r2SCAN predicts that FrCm(SO4)2 (space group P-3) has an energy above the convex hull of 8 meV per atom, a crystal density of 4.84 g/cm3, a total magnetic moment of 0.00 μB per formula unit and a ΔHf (incl. SOC) of -2.161 eV per atom.
HSE06 predicts that molybdenum ditelluride (space group C2/m) has a calculated band gap with SOC of 0.00 eV. As measured, MoTe2 (2H hexagonal, P63/mmc) has a band gap of 0.83 eV.
r2SCAN gives Al9Rh2Y (space group I41/amd) (remark: metallic, and in good metals electrons carry most of the heat) a K/G of 2.37, a speed of longitudinal sound waves of 6.38 km s⁻¹, a transverse wave speed cT of 3.32 km s⁻¹, an average sound velocity of 3.71 km s⁻¹, a Debye temperature of 436 K and a minimum lattice contribution to the thermal conductivity of 1.1 W/m·K.
r2SCAN predicts that Li5ScO4 (space group P2/m) has a Bader volume averaged over Li sites of 2.9 Å3, a Bader volume averaged over Sc sites of 8.4 Å3 and a Bader volume averaged over O sites of 16.2 Å3.
r²SCAN+U shifted to the HSE06 gap gives BaMo3B4O12 (space group C2) a long-wavelength refractive index of 2.02, an ε∞ of 4.08, a refractive index at a wavelength of 589 nm of 2.00, a long-wavelength birefringence of 0.112, a birefringence value (Δn) at λ = 589 nm of 0.102 and a photon energy at which the direct absorption coefficient reaches 1 μm⁻¹ of 1.16 eV.
r2SCAN gives CoPt2 (space group Immm) a saturation magnetisation μ_0M_s of 0.76 T and an electron spin polarisation at εF of -29 %.
r²SCAN+rVV10 gives VNi2S3 (space group P21/m) an occupation n_3d per Ni atom of 8.7, a mean energy of the filled nickel 3d states measured from the Fermi level of -2.23 eV, an occupation n_3d per V atom of 3.9, a mean energy of the filled vanadium 3d states measured from the Fermi level of -2.61 eV, an occupation n_3p per S atom of 4.5 and a mean energy of the filled sulfur 3p states measured from the Fermi level of -4.38 eV.
r2SCAN predicts that Rh3ScB2 (space group P6/mmm) has an atomic volume of 12.6 A^3/atom.